DFT-PBEsol predicts that MoHfN$_{2}$ (P3m1) (-2.4% biaxial strain parallel to (0001)) has an out-of-plane strain ε$_{⊥}$ for the (0001) orientation of 1.286 %.
DFT-PBE gives BaCaSb4 (Pm) a cell length a of 4.857 Å, a unit cell dimension b of 4.377 Å, a cell length c of 9.497 Å, a theoretical density of 5.605 g cm⁻³, an average nearest-neighbor distance of 3.121 Å and a β (conventional cell) of 102.9 degrees.
DFT-PBEsol gives NbTaY$_{2}$O$_{8}$ (C2) (+2.4% axial strain along [100] at fixed cross-section) an E$_{strained}$ − E$_{unstrained}$ of 5.140 meV per atom and an applied uniaxial stress (σ > 0 for tension) of 5.853 GPa.
DFT-PBE predicts that GeS (R3m) has a Hill shear modulus of 27.87 GPa, a VRH Young's modulus of 67.29 GPa, an elastic stiffness coefficient c$_{11}$ of 105.5 GPa, an elastic stiffness coefficient c$_{12}$ of 28.10 GPa and an elastic stiffness coefficient c$_{13}$ of 23.35 GPa.
Measurements on ZnAu (Pm-3m) find a formation enthalpy of -46.1 kJ/mol (298 K). vdW-DF predicts that ZnAu (P6$_{3}$/mmc) (remark: doubtful: it includes the strain energy of another functional's geometry) has an E$_{f}$ of 0.02 eV/atom.
SevenNet-0 (machine-learned potential) predicts that ordered Ta$_{0.25}$Nb$_{0.75}$O$_{2}$ (Pmmm) (remark: without LO-TO splitting) has an ω$_{max}$(Γ) of 609 cm^-1.
rVV10 predicts that TeMo3O12 (Pm) has a ⟨d⟩ from the Te site to its 5 NNs of 1.965 Å.
DFT (LDA) gives GaYSrO$_{4}$ (I4mm) (external pressure of 8 GPa) (remark: doubtful: the pseudopotential, basis or grid may have caused an error) a calculated band-gap energy of 3.71 eV.
DFT-PBEsol gives Al$_{3}$TaHfC$_{4}$ (P$\bar{6}$m2) (+1.6% axial strain in the [1$\bar{1}$00] direction) a cell length a of 3.328 Å, a cell length c of 21.60 Å, a theoretical density of 7.912 g cm⁻³, an average nearest-neighbor distance of 2.071 Å, a minimum distance from Ta to its nearest neighbors of 2.226 Å and a first-shell Ta bond distance (max.) of 2.441 Å.
When VN (Fm-3m) is measured, the volume is 8.82 Å³/atom (293 K, diffraction). GFN1-xTB (tight binding) predicts that rock-salt VN (Fm-3m) has a cell volume per atom of 8.3 Å3/atom.
PET-OMAD-S (machine-learned potential) gives Bi$_{2}$InAg (Immm) (+2% biaxial strain parallel to (001)) a cell volume per atom of 27.1 Å3/atom.
EAM (force field) gives L11 CuPt (-1% biaxial strain parallel to (0001)) a cell volume per atom of 12.7 Å3/atom.
HSE03 predicts that an ultrathin sheet of GeSc$_{2}$Te$_{4}$ has a calculated band-gap energy of 0.00 eV.
SevenNet-0 (machine-learned potential) predicts that AlGaNP (P$\bar{6}$m2) has an elastic stiffness coefficient c$_{44}$ of 44.16 GPa and a Poisson's ratio (Voigt–Reuss–Hill average) of 0.406.
DFT (LDA) predicts that Al$_{5}$CoTaTi (P4/mmm) has a lowest zone-center optical phonon frequency (negative if imaginary) of 54.39 cm^-1.
Stillinger-Weber (force field) gives Zn2SSe (P-4m2) (-1.2% uniaxial strain along [001]) an E$_{strained}$ − E$_{unstrained}$ of 0.708 meV per atom and an applied uniaxial stress (σ > 0 for tension) of -0.874 GPa.
When unstrained InP (zincblende, F-43m) is measured, the electron mass is 0.08 m_e (298 K). PBE+D3(BJ) gives zincblende indium monophosphide (F$\bar{4}$3m) (-2% axial strain in the [111] direction) an electron effective mass m* of 0.05 m_e.
DFT (r2SCAN) predicts that AgW$_{3}$Ta (Cm) (+2% axial strain in the [001] direction) has an E$_{strained}$ − E$_{unstrained}$ of 6.563 meV per atom and an applied uniaxial stress (σ > 0 for tension) of 6.158 GPa.
LAK predicts that PtHgIn (P3m1) (P3m1 order with 33% unlike pairs) (remark: doubtful: it includes the strain energy of another functional's geometry) has an E$_{f}$ of -0.18 eV/atom.
PET-MAD-S 1.6 (machine-learned potential) gives Ti$_{3}$ZrSr$_{4}$O$_{12}$ (Pmmm) (+1% biaxial strain parallel to (010)) a cell volume per atom of 12.7 Å3/atom.
DFT-PBEsol gives MgCuO₂ (P-6m2) (+2% biaxial strain parallel to (0001), zero out-of-plane strain) a calculated band-gap energy of 0.00 eV.
DFT (LDA) predicts that Cd$_{4}$MgSe$_{2}$Te$_{3}$ (I$\bar{4}$m2) (+0.75% axial strain in the [110] direction) has an electron effective mass m* of 0.06 m_e.
rigid-ion Morse (force field) gives ordered Sn$_{0.5}$Si$_{0.5}$O$_{2}$ (Cmmm) ((001) in-plane biaxial strain of +1.5%, no out-of-plane cell relaxation) an E$_{strained}$ − E$_{unstrained}$ of 8.343 meV per atom and a half-trace of the in-plane stress tensor (compression negative) of 8.489 GPa.
Stillinger-Weber (force field) gives wurtzite mercury(II) telluride ((11$\bar{2}$0) in-plane biaxial strain of +1.5%, no out-of-plane cell relaxation) a lowest zone-center optical phonon frequency (negative if imaginary) of 37.81 cm^-1.